Computed values

Q: What does PET-OMat-S (machine-learned potential) give for ordered Ta0.625Nb0.375 (Im-3m)?
A: The volume per atom is 18 A^3/atom.

Task: estimate the PET-OMat-S (machine-learned potential) result for LaSm3N4 (Pm-3m) (uniaxial strain ∥ [110]: -3.6%).
Answer: volume per atom 17 A^3/atom

Task: estimate the r2SCAN result for Ta2CoZn (P4/mmm).
Answer: volume per atom 15 A^3/atom

Q: What does r2SCAN give for HfNb3O8 (R-3m) ((0001)-plane biaxial strain: -1%)?
A: The volume per atom is 10 A^3/atom.

Task: estimate the r2SCAN+D3(BJ)-ATM result for C16H6F4N2O2 (P21/c) (2 GPa).
Answer: volume per atom 9 A^3/atom
Measurements on C16H6F4N2O2 (P21/c) at ambient pressure find a volume of 10.29 Å³/atom (100 K, diffraction).

Task: estimate the PET-OMat-S (machine-learned potential) result for NbV2Pb6 (C222).
Answer: volume per atom 24 A^3/atom

Task: estimate the r2SCAN+rVV10 result for GeAs2Te4 (R3m) (R3m atomic arrangement with 20% mixed pairs).
Answer: volume per atom 28 A^3/atom

Q: What does LDA give for platinum ditelluride (P-3m1) ((0001)-plane biaxial strain: +2%)?
A: The volume per atom is 24 A^3/atom.
In the lab, unstrained PtTe2 (P-3m1) shows a volume of 24.43 Å³/atom (diffraction).